Crystal  Space group  Case  Method  Remark  Theoretical energy band gap [eV]  measured
BaRhCu2  -  (11-20)-oriented film, film thickness ~8 Å, plane indexed on the ordered lattice, Ag replacing the outermost Cu atoms  DFT (LDA)  -  0.0  -
Pb7S2Se2Te3  #2  -  DFT-PBEsol  doubtful: it relaxed to a cell whose proportions differ from the given one's by over 8%  0.3  -
SbAs  #44  -  HSE06+D3(BJ)  -  0.0  SbAs (R3m): band gap 0 eV (metallic, no gap)
AlGa4N3As2  P1  -  hybrid DFT (HSE06)  -  1.8  -
Pb2ZnO2Cl2  #12  two-dimensional crystal, thickness 1 layer  hybrid DFT (HSE06)  -  4.4  -
LaAg4  Cmcm  -  hybrid DFT (HSE06)  -  0.0  -
CaIrGaAl  #160  (11-20) face, d_slab = 12.8 Å  hybrid DFT (HSE06)  -  0.0  -
Ti4IrCu  P4/mmm  (110) surface, 6.4 Å film  r²SCAN+SOC  -  0.0  -
LiAuS2  C2/m  (110) surface, 12.6 Å film  LDA (VWN)  -  0.4  -
CuHg2BSe2S2  #1  -  HSEsol  -  0.8  -
PdAu  Pmma  (100) surface, 7.0 Å film  hybrid DFT (HSE06)  -  0.0  -
Ta2Mn3Au  #194  -  DFT (LDA)  -  0.0  -
RuB2  Pmmn  (110) surface, 4.9 Å film  BLYP  -  0.0  bulk RuB2 (Pmmn): band gap 0 eV (a metal, no gap)
Sr2Sn3O8  #12  (110) face, d_slab = 16.7 Å  hybrid DFT (HSE06)  -  3.6  -
PtAuAg2  #187  (11-20) face, d_slab = 5.6 Å  MS-PBEl  -  0.0  -
LuScCF2  #12  -  BLYP  -  0.9  -
TiNi2Cu  #59  (100) face, d_slab = 4.2 Å  r²SCAN+rVV10  -  0.0  -
Ba3Si2As4  #15  (001) face, d_slab = 6.5 Å  HISS+SOC  -  1.5  -
D019 MoIr3  -  (0001) face, d_slab = 4.4 Å  mBEEF  -  0.0  -
Co2Pd2Ni  I4mm  (110) surface, 3.7 Å film  DFT (r2SCAN)  -  0.0  -
phenacite-type Ge3N4  -  -  hybrid DFT (HSE06)  -  3.8  -
CoNiInSb  #4  (100) face, d_slab = 14.6 Å  HSE12s  -  0.0  -
Sn2Pb3Se5S  #12  -  MS-PBEl  -  0.0  -
Ta4NbC4  #87  (001) face, d_slab = 8.9 Å  HISS+SOC  -  0.0  -